Calculations on ZrCl4 in P2/c with r²SCAN+D3(BJ) yield an average volume per atom of 27.3 Å³/atom. Experiment gives ZrCl4 (P2/c) a volume of 27.82 Å³/atom (diffraction).
With DFT-PBEsol, we obtain for SnGeSTe in No. 99 an average volume per atom of 26.0 Å³/atom.
Calculations on cubic perovskite BaTiO3 with rigid-ion Morse (force field) yield an average volume per atom of 12.8 Å³/atom. When it is measured, the volume is 12.86 Å³/atom (diffraction).
Calculations on Ga3AlN2SbP in No. 6 (SL with (m, n) = (2, 2)) with DFT-r2SCAN yield an average volume per atom of 18.0 Å³/atom.
With DFT-PBEsol, we obtain for Hf2CN in R-3m an average volume per atom of 11.8 Å³/atom.
Calculations on WAlB in No. 63 with DFT-PBE yield an average volume per atom of 11.7 Å³/atom.
With rev-vdW-DF2, we obtain for W4S4Se3Te in No. 6 an average volume per atom of 19.9 Å³/atom.
Calculations on Cs2WBr3Cl3 in No. 166 (SL with (m, n) = (2, 2)) with DFT-PBE yield an average volume per atom of 35.5 Å³/atom.
With DFT-PBEsol, we obtain for Ni4SiGe3 in No. 6 an average volume per atom of 12.8 Å³/atom.
With DFT-PBEsol, we obtain for NiVPt in No. 123 (SL with (m, n) = (2, 2)) an average volume per atom of 14.5 Å³/atom.
With DFT-r2SCAN, we obtain for Nb2AsP in Pmm2 (1 + 1 superlattice) an average volume per atom of 16.9 Å³/atom.
Calculations on NbRu2Al in P4/mmm with SevenNet-0 (machine-learned potential) yield an average volume per atom of 14.8 Å³/atom. When NbRu2Al (Fm-3m) is measured, the volume is 14.43 Å³/atom (diffraction).